Simulation summary

compound, symmetry, case, measured, functional, remark, calculated band gap [eV]
Cu3PTe4, I-42m, -, -, r2SCAN, -, 0.00
AuIInN, "R3m, rhombohedral", on the lattice of AuGaNI, -, rev-vdW-DF2, -, 0.00
Ge₂SbScTe₅, "P3m1, trigonal", -, -, HSE06, -, 0.61
CdO₄Sn₃, "Cm, monoclinic", -, -, HSE06@PBE, -, 1.48
3R-MoS2, R3m, -, -, GW (G0W0 from PBE), -, 1.11
PSnTe₃, "P2₁/c, monoclinic", -, -, PW91, -, 0.48
NaCl-type scandium monosulfide, -, -, "band gap 0 eV (metallic, no gap)", PBE, -, 0.00
ordered MoSe₀.₇₅Te₁.₂₅, "P3m1, trigonal", -, -, GLLB-SC, -, 0.22
Co₄Mn₂SbSi, "R3̄m, rhombohedral", -, -, rVV10, -, 0.00
AlBGa₂N₄, "P3m1, trigonal", at 2 GPa, -, r2SCAN, -, 3.55
FeS₄Sb₂, "Pnma, orthorhombic", at 9 GPa, -, PBE+rVV10L, doubtful, 0.19
CO₈Si₃, "C2/m, monoclinic", -, -, r2SCAN+D3(BJ), -, 3.67
Fe3TlTe3, P63/m, +1% uniaxial strain along [0001], -, HSE06, -, 0.00
GaInO₃, "R3c, rhombohedral", -, "GaInO3 (β-Ga2O3 type, C2/m): band gap 3.3 eV (approximate)", PBE0, -, 4.12
zinc selenide (ZnSe), -, -0.75% biaxial strain in the (110) plane, unstrained ZnSe (F-43m): band gap 2.6 eV (0 K), rSCAN, -, 1.85
SnO2, I-42d, -, "SnO2 (rutile, P42/mnm): band gap 3.8 eV (powder, UV-vis-NIR diffuse reflectance)", r2SCAN+D3(BJ)-ATM, -, 2.91